Computed values

formula, space group, case, theory, remark, result, measured
Mn3Sn, P6_3/mmc, sheared by +1.2% between the [0001] and [1-100] axes, HISS, -, calculated band gap 0.0 eV, -
Mg2HfZrCo2Ga2, P-4m2, using the Mg2HfZrRh2Ga2 cell parameters, PBEsol+SOC, -, calculated band gap 0.0 eV, -
V4AgAuS8, Cm, under 4.5 GPa, DFT-PBEsol, -, volume 17 Å³/atom, -
Cd6S2SeTe3, P3m1, "+2% [0001] uniaxial strain, lateral dimensions fixed", SOGGA11-X, -, calculated band gap 2.4 eV, -
Sc2CoGa, P4/mmm, -, HISS, -, calculated band gap 0.0 eV, -
C24H14N2O2Te2, P2_1/c, -, rVV10, -, shear modulus (Hill average) 4.40 GPa; Young's modulus (Hill average) 11.99 GPa; Poisson's ratio (Hill average) 0.363, -
CsCl-type AlFe, -, -, DFT-PBEsol, -, volume 12 Å³/atom, volume 12.32 Å³/atom (diffraction)
RhCu, Pm-3m, -, DFT-r2SCAN, -, magnetic moment 0.6 μB/atom, -
InAl4PAs4, R3m, -, MACE-MPA-0 (machine-learned potential), -, lowest optical phonon at the zone centre (negative if imaginary) 39.66 cm⁻¹, -
Zr6FeCd5, Immm, -, OFR2, -, density of states within about 0.4 eV of the Fermi level 0.757 states/eV per atom, -
MgNb2O5, Cmcm, -, DFT (LDA), doubtful: it includes the strain energy of another functional's geometry, formation energy -2.9 eV/atom, -
Sc4RhCu2In, R-3m, under 4 GPa, PET-OMat-S (machine-learned potential), -, volume 18 Å³/atom, -
MgPbP2, I-42d, +2.4% uniaxial strain along [001], DFT-PBEsol, -, volume 26 Å³/atom, -
BaZnPb2, I4/mmm, -, MS2, -, calculated band gap 0.0 eV, -
SrCrF4, I4/mcm, in the ferromagnetic phase, DFT-PBEsol, -, magnetic moment 0.7 μB/atom, -
TiAu2Ag6, C2/m, -, DFT-PBEsol, -, density 12.12 g/cm³; mean distance to the nearest neighbour 2.790 Å; lattice constant a 12.58 Å; lattice constant b 3.985 Å; lattice constant c 6.302 Å; β of the conventional cell 109.2 °, -